First-principles data

Crystal	Symmetry	System	Theory	Average volume per atom [Å3/atom]	observed
tetragonal HgPb4S5	I4	-	HSE	26	-
MgHg4S5	P3m1	-1% uniaxial strain along [1-100]	MACE-MPA-0 (machine-learned potential)	26	-
chalcopyrite AlCuSe2	-	uniaxially strained by +0.5% along [001]	GGA-PBEsol	21	unstrained AlCuSe2 (I-42d): volume = 21.54 Å³/atom (diffraction)
L12 Rh3V	-	(001) plane strained biaxially by +0.8%	MS-PBEl	14	unstrained Rh3V (Pm-3m): volume = 13.55 Å³/atom (diffraction)
kesterite-type ZnCu2GeTe4	-	at 1.5 GPa	GGA-PBEsol	26	-
hexagonal GaZnLa	P63/mmc	-	r²SCAN+D3(BJ)	23	-
cubic LuCs3F6	Fm-3m	-	PET-MAD-S 1.6 (machine-learned potential)	23	-
monoclinic Mg3S2Se	Cm	-	GGA-PBEsol	24	-
orthorhombic NdTe3	Cmcm	-	rev-vdW-DF2	31	NdTe3 (Ama2): volume = 30.64 Å³/atom (diffraction)
tetragonal AlInAsSb	P4/mmm	-	r²SCAN	23	-
triclinic C6H14P4O4Te2	P-1	-	rVV10	14	-
In6N4PAs	P3m1	-	r²SCAN	19	-
cubic GaCoFeRu	F-43m	-	HSE	13	-
YCoNiAs2	P4/nmm	-	SOGGA	15	-
perfluoronaphthalene (C10F8)	-	at 0.5 GPa	HSE06+D3	12	C10F8 (P21/c) at ambient pressure: volume = 11.76 Å³/atom (100 K, diffraction)
tetragonal Al4Co3Ru	P4/mmm	-	PET-OMat-S (machine-learned potential)	12	-